DFT results

r2SCAN predicts that MgSn(BO3)2 [R-3] has a density of 4.52 g/cc, an energy above the convex hull of competing phases of -30 meV per atom and an E<sub>coh</sub> per atom of 5.96 eV atom⁻¹. r2SCAN gives CuMn<sub>2</sub>Cr<sub>2</sub>Se<sub>6</sub> [No. 148] an enthalpy of formation of -0.7 eV atom⁻¹. PBE gives Ce2ZnAs4 [P-4m2] a volume of 23 Å³/atom. r²SCAN+rVV10 predicts that Y<sub>4</sub>P<sub>3</sub> [No. 166] has a volume of 25 Å³/atom. r2SCAN predicts that Fe<sub>3</sub>Ni<sub>4</sub>As<sub>4</sub> [No. 12] has a density of 7.63 g/cc, an energy above the convex hull of competing phases of 71 meV per atom, an E<sub>coh</sub> per atom of 4.16 eV atom⁻¹ and a Fermi-level density of states of 0.62 per eV per atom. When MoCo3 (P63/mmc) is measured, the formation enthalpy is -21.2 kJ/mol (298 K, solid-electrolyte emf data). r2SCAN gives D019 MoCo<sub>3</sub> an enthalpy of formation of 0.1 eV atom⁻¹. HSE06 predicts that BiZnO2Br [P4mm] has a theoretical band gap of 3.2 eV. PBEsol predicts that KBaRuH<sub>7</sub> [No. 113] has an enthalpy of formation of -0.4 eV atom⁻¹. r²SCAN+U gives Sr<sub>3</sub>CrO<sub>5</sub> [No. 108] (remark: the magnetic order is undecided) a maximum local moment m<sub>max</sub> of 1.48 Bohr magnetons, a saturation magnetisation μ_0M_s of 0.00 T and an energy by which FM order is favored over the best competing order of 0.0 meV per magnetic atom. DD-r²SCANH with spin-orbit coupling predicts that CaThF<sub>6</sub> [No. 174] has a theoretical band gap of 12.6 eV. r2SCAN gives CuTa<sub>3</sub>S<sub>6</sub> [No. 182] a density of 7.45 g/cc, an energy above the convex hull of competing phases of 6 meV per atom, an E<sub>coh</sub> per atom of 5.66 eV atom⁻¹ and a Fermi-level density of states of 0.50 per eV per atom. r2SCAN gives HfH [P63/mmc] a volume of 12 Å³/atom. r²SCAN+rVV10 predicts that matlockite-type PbBrF has a net spin moment of 0.0 μB per atom. r2SCAN gives KSi<sub>3</sub>O<sub>2</sub>N<sub>3</sub> [No. 146] a volume of 11 Å³/atom. PBE predicts that ordered CdI<sub>1.6</sub>Br<sub>0.4</sub> [No. 82] has a volume of 66 Å³/atom. r2SCAN predicts that antifluorite K<sub>2</sub>O [No. 225] has a net spin moment of 0.0 μB per atom. r²SCAN+rVV10 gives CaNi<sub>2</sub>SiAs [No. 129] a theoretical band gap of 0.0 eV. r²SCAN+rVV10 predicts that UPS [No. 129] has a modulus of rigidity (G) of 62 GPa and an E of 154 GPa. PBE predicts that V<sub>7</sub>S<sub>8</sub> [No. 164] (spin polarisation off) has a theoretical band gap of 0.0 eV. vdW-DF3-opt2 gives Sr<sub>2</sub>CdBr<sub>6</sub> [No. 166] a volume of 33 Å³/atom. r2SCAN gives Th<sub>2</sub>Pt<sub>2</sub>In [No. 127] an enthalpy of formation of -1.2 eV atom⁻¹. r²SCAN+rVV10 predicts that Rb<sub>2</sub>AgInBr<sub>6</sub> [No. 87] has a density of 4.58 g/cc, an energy above the convex hull of competing phases of 2 meV per atom and an E<sub>coh</sub> per atom of 2.96 eV atom⁻¹. r²SCAN+D4 gives AgAlAsCl<sub>7</sub> [No. 186] a density of 2.70 g/cc and an energy above the convex hull of competing phases of 38 meV per atom. r²SCAN+rVV10 gives TlBaInThTe<sub>5</sub> [No. 36] a theoretical band gap of 1.2 eV. Experiment gives BaBiO3 (orthorhombic) a density of 7.88 g/cm³. r2SCAN predicts that BaBiO<sub>3</sub> [No. 74] has a density of 7.90 g/cc, an E<sub>coh</sub> per atom of 4.55 eV atom⁻¹ and a Fermi-level density of states of 0.175 per eV per atom. r2SCAN predicts that TiRu<sub>2</sub>Zn [No. 225] has a density of 9.45 g/cc, an energy above the convex hull of competing phases of 102 meV per atom, an E<sub>coh</sub> per atom of 5.06 eV atom⁻¹ and a Fermi-level density of states of 1.35 per eV per atom. r2SCAN gives KAuH<sub>6</sub> [No. 166] an enthalpy of formation of 0.0 eV atom⁻¹. r²SCAN+U+rVV10 gives AgPdMoCl<sub>6</sub> [No. 149] a maximum local moment m<sub>max</sub> of 2.15 Bohr magnetons, a saturation magnetisation μ_0M_s of 0.00 T and an energy by which FM order is favored over the best competing order of -44 meV per magnetic atom. HSE06 predicts that Ag<sub>2</sub>SnTe<sub>3</sub> [No. 9] has a volume of 34 Å³/atom. When Sr3Co2O6 (R-3c) is measured, the saturation moment per atom is 0.4091 μB (powder, in a saturating field, SQUID magnetometry). r2SCAN predicts that Sr<sub>3</sub>Co<sub>2</sub>O<sub>6</sub> [No. 71] has a maximum local moment m<sub>max</sub> of 2.62 Bohr magnetons, a saturation magnetisation μ_0M_s of 0.00 T and an energy by which FM order is favored over the best competing order of -166 meV per magnetic atom. r2SCAN gives BaSbO<sub>3</sub> [No. 148] a density of 6.68 g/cc, an energy above the convex hull of competing phases of 69 meV per atom and an E<sub>coh</sub> per atom of 4.82 eV atom⁻¹. r²SCAN+U gives VReF<sub>6</sub> [No. 83] a net spin moment of 0.0 μB per atom.